Simulation summary

## Au9Sn (space group C2/m)
r2SCAN results
shear modulus G: 12 GPa
elastic modulus: 34 GPa

## LaSiTe3 (space group P21/c, #14)
r2SCAN+rVV10 results
shear modulus G: 19 GPa
elastic modulus: 49 GPa

## PbPd5Sb (space group P4/mmm, #123)
r2SCAN results
shear modulus G: 32 GPa
elastic modulus: 88 GPa

## Zn5Rh8B4 (space group Cmmm, #65)
r2SCAN results
shear modulus G: 87 GPa
elastic modulus: 230 GPa

## Y5Te7 (space group C2/m, #12)
r2SCAN results
shear modulus G: 25 GPa
elastic modulus: 61 GPa

## AgBi3Ge6O18 (space group P1)
r2SCAN results
shear modulus G: 28 GPa
elastic modulus: 68 GPa

## Zr3HfCN3 (space group Pm-3m, #221)
r2SCAN results
shear modulus G: 175 GPa
elastic modulus: 429 GPa

## PdLaI (space group P-3m1, #164)
r2SCAN+rVV10 results
shear modulus G: 10 GPa
elastic modulus: 27 GPa

## CS14 (space group R-3m, #166)
r2SCAN+rVV10 results
shear modulus G: 5 GPa
elastic modulus: 14 GPa

## thortveitite (Sc2Si2O7) (space group C2/m)
r2SCAN+rVV10 results
shear modulus G: 78 GPa
elastic modulus: 204 GPa
measured: Young's modulus = 229 GPa (beta (type C), ceramic, 300 K, nanoindentation)

## Co2Sc3Ge3 (space group Cmcm, #63)
r2SCAN results
shear modulus G: 73 GPa
elastic modulus: 181 GPa

## rhombohedral molybdenum diboride
r2SCAN+rVV10 results
shear modulus G: 240 GPa
elastic modulus: 574 GPa
measured: MoB2 (phase not stated): Young's modulus = 569 GPa

## Co4Fe5Ge (space group C2/m, #12)
r2SCAN results
shear modulus G: 109 GPa
elastic modulus: 274 GPa

## Cd2Au4La (space group I4/mmm, #139)
r2SCAN results
shear modulus G: 30 GPa
elastic modulus: 82 GPa

## MoTiC2 (space group R-3m, #166)
r2SCAN+rVV10 results
shear modulus G: 222 GPa
elastic modulus: 539 GPa

## Ga4Ba5Se10 (space group C2, #5)
r2SCAN results
shear modulus G: 12 GPa
elastic modulus: 32 GPa

## scheelite lutetium vanadate
r2SCAN+rVV10 results
shear modulus G: 68 GPa
elastic modulus: 180 GPa

## NiC4O4 (space group Pa-3, #205)
r2SCAN+rVV10 results
shear modulus G: 5 GPa
elastic modulus: 14 GPa

## Bi2Au3Na2Rb (space group R-3m, #166)
r2SCAN+rVV10 results
shear modulus G: 15 GPa
elastic modulus: 38 GPa

## Ti5ScN6 (space group C2/m, #12)
r2SCAN results
shear modulus G: 196 GPa
elastic modulus: 476 GPa

## Sr9In4H (space group I4/m)
r2SCAN+rVV10 results
shear modulus G: 11 GPa
elastic modulus: 29 GPa

## AlSr3Sb3 (space group Cmce, #64)
LDA results
shear modulus G: 21 GPa
elastic modulus: 53 GPa

## Ca8P5Se (space group I-4)
r2SCAN+rVV10 results
shear modulus G: 32 GPa
elastic modulus: 80 GPa

## CuCoZr2Ge2 (space group P3m1, #156)
r2SCAN results
shear modulus G: 88 GPa
elastic modulus: 220 GPa